Calculated properties

CoPd3 [P4/mmm], at 4 GPa by PBEsol -> volume 13.6 Å³ per atom
SnGe [R-3m, #166] by GFN1-xTB (tight binding) -> volume 28.6 Å³ per atom
WC-type TaC [P-6m2] by PBE -> volume 11.6 Å³ per atom [measured: TaC (Fm-3m): volume 11.04 Å³/atom (diffraction)]
anatase TiO2 [I41/amd], +1% uniaxial strain along [001] by rigid-ion Morse (force field) -> volume 11.5 Å³ per atom [measured: unstrained TiO2 (I41/amd): volume 11.17 Å³/atom (diffraction)]
CoPdGe [P4/nmm, #129] by SevenNet-0 (machine-learned potential) -> volume 13.7 Å³ per atom
high quartz (silicon(IV) oxide), uniaxial [1-100] strain of +1.5% by non-SCC DFTB (tight binding) -> volume 13.1 Å³ per atom [measured: unstrained SiO2 (P6222): volume 13.23 Å³/atom (diffraction)]
hexagonal nickel monoselenide, (0001)-plane biaxial strain: -2% by PET-OMat-S (machine-learned potential) -> volume 15.1 Å³ per atom [measured: unstrained NiSe (P63/mmc): volume 15.51 Å³/atom (diffraction)]
C15 ThRu2, (001)-plane biaxial strain: +2% by CHGNet 0.3.0 (machine-learned potential) -> volume 18.8 Å³ per atom [measured: unstrained ThRu2 (Fd-3m): volume 18.67 Å³/atom (diffraction)]